[PET-MAD-S 1.6 (machine-learned potential)] AgSbSn (I4mm, No. 107): formation energy = 0.2 eV per atom
[HSE] NbTa2C2 (R-3m, No. 166): atomic volume = 13 Å³ per atom
[vdW-DF3-opt1] YAlSn (P-6m2) (remark: without LO-TO splitting): ω_max(Γ) = 328 cm^-1
[rVV10] TiMo3S6Te2 (P3m1) (remark: without LO-TO splitting): ω_max(Γ) = 412 cm^-1
[r²SCAN] silver(I) hexafluoroantimonate (R-3, No. 148) (remark: doubtful: it relaxed to a cell whose proportions differ from the given one's by over 8%): atomic volume = 16 Å³ per atom; vs observed: AgSbF6 (Ia-3): volume = 14.93 Å³/atom (diffraction)
[r²SCAN] NiAs-type NbS (P63/mmc), -2% uniaxial strain along [1-100]: calculated bandgap energy = 0.0 eV
[GGA-PBEsol] Mg4SeTe3 (R3m): lowest optical-branch frequency at the BZ center (negative for an imaginary mode) = 29.06 cm^-1, mean high-frequency relative permittivity = 5.464, mean long-wavelength refractive index = 2.337, Δn (n_e − n_o) = 0.001
[GW (G₀W₀@PBEsol)] vanadium metal (Im-3m, No. 229): near-Fermi-level density of states (DOS, window half-width ≈ 0.4 eV) = 1.635 states/eV per atom